Simulation summary

GFN1-xTB (tight binding) gives ordered Si3.5GeSn1.5C (space group Cm, no. 8) a frequency of the highest optical mode at Γ in the computed cell of 763.2 1/cm. PBEsol gives TiVO4 (space group Pnc2) a density of states within about 0.4 eV of the Fermi energy of 0.419 states/eV per atom, a spin polarization P close to the Fermi level of 91.59 % and a largest single-site spin moment (m_max) of 0.937 Bohr magnetons. PBEsol predicts that the V_B^{×} defect in calcite-type iron borate (40-atom cell, chemical potentials of the pure elements) (remark: doubtful) has a formation enthalpy of 6.26 eV. r²SCAN gives the P_S defect in OPaS (space group F-43m, no. 216) (substitution level 1/8) a substitutional energy of 1.43 eV. PET-OMat-S (machine-learned potential) predicts that an ordered In0.25Al0.75N(11-20) slab (space group P3m1, no. 156) (6.4-Å-thick slab) has an E_surf of 1.64 J/m². PET-MAD-S 1.6 (machine-learned potential) predicts that the (11-20) surface of AlH3 (space group R-3c) (6.7 Å film) has an E_surf of 0.68 J/m². SevenNet-l3i5 (machine-learned potential) predicts that Cu2Ni2Ru (space group C2/m, no. 12) has a V/N of 11.7 Å³/atom. vdW-DF-C09 predicts that GaIn5Se3Te3 (space group Cm, no. 8) has a hole conductivity effective mass (directional harmonic mean) of 0.117 mₑ. WC gives As5PV6 (space group P-62m, no. 189) (remark: doubtful: it includes the strain energy of another functional's geometry) an energy relative to the composition-weighted average of VP and VAs in their P63/mmc forms of 2.863 meV/atom. LDA gives the (001) surface of high-temperature clinoenstatite (MgSiO3) (space group C2/c) (4.9 Å film) (remark: doubtful: it includes the strain energy of another functional's geometry) an E_surf of 1.25 J/m². PBEsol predicts that an AlC2CdTi4(11-20) slab (space group P-6m2, no. 187) (7.6-Å-thick slab) has a ⟨dNN⟩ of 2.228 angstrom, a film thickness (nucleus to nucleus) of 5.976 angstrom and a minimum nearest-neighbour distance of 1.965 angstrom. PBE predicts that the (100) surface of NiCuAl (space group I4mm) (5.8 Å film) has a workfunction of 4.40 eV. PBE+D3(BJ) predicts that a sheet of ordered Sn0.5Ge0.5Sb2Se4 (space group Cm, no. 8) (2 monolayers) (remark: doubtful) has a workfunction of 4.48 eV. SCAN gives a Cd2HgSeTe2(11-20) slab (space group P3m1, no. 156) (6.8-Å-thick slab) an ionization potential (IP) of 5.45 eV. rev-vdW-DF2 predicts that the V_Br^{×} defect in chromium oxybromide (CrOBr) (space group Pmmn, no. 59) (24-atom cell, chemical potentials of the pure elements) has a formation enthalpy of 2.47 eV. HSE06@PBE predicts that trigonal yttrium oxysulfide has a theoretical band gap of 4.18 eV. Measurements on it find a band gap of 4.6 eV. PET-MAD-S 1.6 (machine-learned potential) predicts that Na8Tl2Cl3F5Br2 (space group Pm) has a V/N of 20.2 Å³/atom. optB88-vdW predicts that ZrCuInBi (space group P4/nmm) (remark: doubtful: it includes the strain energy of another functional's geometry) has an E_form of -0.06 eV per atom. SevenNet-0 (machine-learned potential) gives wurtzite GaAs (space group P63mc) a V/N of 23.8 Å³/atom. Experiment gives GaAs (F-43m) a volume of 22.59 Å³/atom (diffraction). LDA predicts that HfNW (space group P31m, no. 157) has a density of states within about 0.4 eV of the Fermi energy of 0.315 states/eV per atom. PET-MAD-S 1.6+D3(BJ) (machine-learned potential) gives the (11-20) surface of GaAlAs2 (space group P3m1) (8.0 Å film) an E_surf of 0.84 J/m². LDA predicts that CdHgTe3Zn (space group Imm2, no. 44) has a theoretical band gap of 0.15 eV. MACE-MPA-0 (machine-learned potential) predicts that a beta-lithium gallate(1 0 0) slab (5.4-Å-thick slab) has an E_surf of 0.97 J/m². SevenNet-0 (machine-learned potential) gives As substituting for S (next to 3 Mo) in WMoS2Te2 (space group P3m1) (1 in 8) (remark: doubtful: it includes the strain energy of another functional's geometry) a substitutional energy of 0.73 eV. PBEsol predicts that Cd3S2Te (space group C2/m, no. 12) has a V/N of 22.3 Å³/atom. PBEsol predicts that a N5Sc4Y(1 1 0) slab (space group C2/m, no. 12) (9.1-Å-thick slab) has a ⟨dNN⟩ of 2.091 angstrom, a film thickness (nucleus to nucleus) of 8.154 angstrom and a minimum nearest-neighbour distance of 1.918 angstrom. PBEsol gives the (0 1 0) facet of silver copper sulfide (AgCuS) (space group Pnma, no. 62) (4.0-Å-thick slab) an ionization potential (IP) of 5.39 eV. SevenNet-0 (machine-learned potential) predicts that the Si_Zr defect in monoclinic zirconia (space group P2_1/c, no. 14) (substitution level 1/8) has a substitutional energy of 3.72 eV. PBEsol gives the Pt_Ni defect in Co2NiSi6 (space group I4/mmm, no. 139) (substitution level 1/5) a density of states within about 0.4 eV of the Fermi energy of 0.256 states/eV per atom. LDA predicts that the (110) surface of alpha-Sn (space group Fd-3m) (6.9 Å film, hydrogen-capped) has a surface energy referenced to the bulk and molecular H2 of 0.334 J/m². r²SCAN gives the Ba_Y defect in BiO4Y (space group I4_1/amd, no. 141) (substitution level 1/4) a net spin magnetization integrated over the cell of 1 Bohr magnetons and a largest single-site spin moment (m_max) of 0.200 Bohr magnetons. PBE0@PBE gives an AlGa2P3(0 1 0) slab (space group Imm2, no. 44) (17.5-Å-thick slab) an electron affinity of 3.76 eV.